DFT results

* rhombohedral CuB6S3 in R-3, no. 148: DFT-HSE06 calculated E_g (direct) 1.72 eV
* Rb2(OH)2·H2O in Imm2: DFT-HSE06 calculated E_g (direct) 5.64 eV
* hexagonal CsPdF3 in P63/mmc, no. 194: DFT-HSE06 calculated E_g (direct) 3.80 eV, D_calc 5.50 g cm⁻³
* tetragonal K2SnBr6 in P4/mnc, no. 128: r2SCAN+rVV10 calculated E_g (direct) 1.96 eV
* monoclinic Nb2Mo3O14 in Cm, no. 8: r2SCAN+U calculated E_g (direct) 1.45 eV
* K4WO4Te in Pm: r2SCAN+rVV10 calculated E_g (direct) 2.65 eV
* cubic Cs2MgGe4 in F-43m, no. 216: DFT-HSE06 calculated E_g (direct) 1.73 eV
* orthorhombic NaMgN in Pbcm, no. 57: DFT-HSE06 calculated E_g (direct) 1.68 eV
* tetragonal Ba7Hf2O11 in I4/mmm, no. 139: DFT-HSE06 calculated E_g (direct) 3.90 eV
* triclinic HSi2O3Cl in P1, no. 1: optB86b-vdW calculated E_g (direct) 6.54 eV
* monoclinic Na5ReO6 in C2/m, no. 12: DFT-HSE06 calculated E_g (direct) 3.74 eV
* orthorhombic Au2O3 in Fdd2, no. 43: DFT-HSE06 calculated E_g (direct) 2.81 eV
* cubic KCuNiF6 in F-43m, no. 216: DFT-r2SCAN calculated E_g (direct) 0.91 eV
* monoclinic KSiBO4 in Cm, no. 8: DFT-HSE06 calculated E_g (direct) 6.97 eV, D_calc 2.84 g cm⁻³, energy relative to competing phases 14 meV/atom
* Sr2CoAlO5 in Cc: DFT-r2SCAN calculated E_g (direct) 0.83 eV
* trigonal MgCd(BF4)F3 in P-3, no. 147: r2SCAN+rVV10 calculated E_g (direct) 5.92 eV
* VO(OH) in Pmn21: DFT-HSE06 calculated E_g (direct) 2.50 eV
* Cu3N in Pm-3m: r2SCANh calculated E_g (direct) 1.45 eV, D_calc 6.23 g cm⁻³; vs measured: density = 5.84 g/cm³ (298 K); Cu3N (Pm-3m): smallest direct gap = 2.21 eV (film, deposited in pure N2 at 3.5 Pa, Tauc plot)
* orthorhombic NaZnH3 in Pbcm, no. 57: DFT-r2SCAN calculated E_g (direct) 4.23 eV
* orthorhombic CsGaS2 in I222, no. 23: DFT-HSE06 calculated E_g (direct) 4.01 eV
* Tl4Ge2Te5 in P-1: DFT-HSE06 calculated E_g (direct) 0.22 eV
* monoclinic CuFeO(SO4) in C2/c, no. 15: r2SCAN+U calculated E_g (direct) 0.90 eV
* orthorhombic Mg2TcO4 in Imm2, no. 44: DFT-r2SCAN calculated E_g (direct) 1.73 eV
* K6Po2Te in P4/nmm: r2SCAN+rVV10 calculated E_g (direct) 2.14 eV
* RhIr2Te3Cl3 in Cmc21: DFT-HSE06 calculated E_g (direct) 1.99 eV
* tetragonal Cu2CdGeTe4 in I-42m, no. 121: HSEsol calculated E_g (direct) 0.77 eV, D_calc 6.14 g cm⁻³, energy relative to competing phases -8 meV/atom; vs measured: density = 6.05 g/cm³ (tetragonal)
* Li2NiF4 in Imma: DFT-PBE calculated E_g (direct) 1.73 eV
* orthorhombic CuAlPN3 in C2221, no. 20: HSEsol calculated E_g (direct) 3.20 eV, D_calc 4.70 g cm⁻³, energy relative to competing phases -10 meV/atom
* orthorhombic Cs2Ag2ZrS4 in C222, no. 21: HSEsol calculated E_g (direct) 3.56 eV, D_calc 4.55 g cm⁻³, energy relative to competing phases -7 meV/atom
* cubic LiCu3ZrS4 in P-43m, no. 215: DFT-HSE06 calculated E_g (direct) 3.24 eV
* trigonal K2PdC2 in P-3m1, no. 164: DFT-HSE06 calculated E_g (direct) 2.29 eV; vs measured: smallest direct gap = 2.55 eV (powder, diffuse reflectance)
* half-Heusler LuPdSb: DFT-HSE06 calculated E_g (direct) 1.11 eV